With GGA-PBEsol, we obtain for CaPdAl₆ (No. 123) a cell volume per atom of 19.1 A^3/atom. With optB88-vdW, we obtain for Sr₄Ir₄Ga₂PbGe (No. 107) (remark: doubtful: it includes the strain energy of another functional's geometry) a formation energy of -0.51 eV atom⁻¹. Calculations on VRuFeIn (No. 216) with r²SCAN+SOC (remark: doubtful: a missing or small moment may come from starting with too little spin, or none) yield a density of electronic states g(E) within roughly 0.2 eV on either side of the Fermi level of 0.133 states/eV per atom. With r²SCAN, we obtain for wolframite-type gallium orthoniobate a cell volume per atom of 10.6 A^3/atom. Experiment gives GaNbO4 (C2) a volume of 12.59 Å³/atom (diffraction). Calculations on Mg₃Al₂P₄ (No. 15) (at 6 GPa) with evGW0@r²SCAN yield a calculated bandgap of 1.96 eV. With r²SCAN, we obtain for CdSnN₂ (cadmium tin nitride) (No. 141) a bulk modulus B_0 of 157 GPa. Calculations on Ag₂BiAsSe₄ (No. 74) (at 2 GPa) with GGA-PBEsol yield a density of electronic states g(E) within roughly 0.4 eV on either side of the Fermi level of 0.176 states/eV per atom. With HSE, we obtain for Ni₇Co (No. 166) (on the lattice of Fe7Co) a density of electronic states g(E) within roughly 0.2 eV on either side of the Fermi level of 0.508 states/eV per atom, a spin polarization around the Fermi energy of -57.92 % and a maximum atom-resolved spin moment of 2.171 Bohr magnetons. Calculations on InB2N3 (P63/m) (at 3 GPa) with r²SCAN+rVV10 yield a cell volume per atom of 10.4 A^3/atom. With r²SCAN+D3(BJ), we obtain for RnF3 (P21/c) (remark: doubtful) a hole eff. mass (directional harmonic avg.) of 3.463 m₀. Calculations on Ti₃HfC₄ (No. 65) (-2% biaxial strain in the (001) plane) with rSCAN yield a density of electronic states g(E) within roughly 0.2 eV on either side of the Fermi level of 0.130 states/eV per atom. With GAM, we obtain for Mg₂PAs₃ (No. 36) a Hill shear modulus of 22.61 GPa, a polycrystalline Young's modulus (Hill) of 58.37 GPa, a Poisson's ratio (Hill) of 0.291, a v_L (polycrystal) of 4.793 km s⁻¹ and a transverse elastic wave velocity in the polycrystal of 2.604 km s⁻¹. Calculations on Mn₅Pd (No. 38) with v2-sregTM yield a density of electronic states g(E) within roughly 0.2 eV on either side of the Fermi level of 1.268 states/eV per atom. Calculations on RbNa2Cu3P2 (R-3m) with GGA-PBEsol yield an electron band mass of 0.17 m₀. With r²SCAN, we obtain for Nb2Co3Ag2 (R3m) a volumetric mass density of 9.108 g/cc, a mean nearest-neighbor separation of 2.742 Å, an a-axis lattice constant of 2.752 Å, a c of 48.24 Å and an average distance from the Nb site to its 12 nearest neighbors of 2.784 Å. With GGA-PBEsol, we obtain for CaZrIrAl (No. 216) (remark: doubtful) a total (electronic + ionic) dielectric constant of 40.5. With r²SCAN, we obtain for Au₂CdSiS₄ (No. 121) a formation energy of -0.38 eV atom⁻¹. Calculations on Sc₃TlO (No. 221) with HSE yield a formation energy of -1.46 eV atom⁻¹. With PBEsol+SOC, we obtain for HoCo₃B₂ (No. 191) a maximum atom-resolved spin moment of 3.589 Bohr magnetons and a maximum absolute m_orb over all atomic sites of 3.928 Bohr magnetons. Measurements on HoCo3B2 (phase not stated) find an ordered moment of 5.08 μB (for Ho, 4.5 K, neutron diffraction). Calculations on KGaTe₂ (No. 122) with LDA yield a cell volume per atom of 33.2 A^3/atom. With LDA, we obtain for C₂₃H₂₅NO₄ (No. 2) (at 2 GPa) a calculated bandgap of 1.86 eV. With GGA-PBEsol, we obtain for MgPdGa (I4mm) a formation energy of -0.57 eV atom⁻¹. Calculations on Na₂LiRhH₆ (No. 164) with r²SCAN yield a formation energy of -0.44 eV atom⁻¹. Calculations on C₈H₈Br₄ (No. 14) with PET-MAD-S 1.6+D3(BJ) (machine-learned potential) yield a cell volume per atom of 13.0 A^3/atom. Experimentally, it has a volume of 13.40 Å³/atom (173 K, diffraction).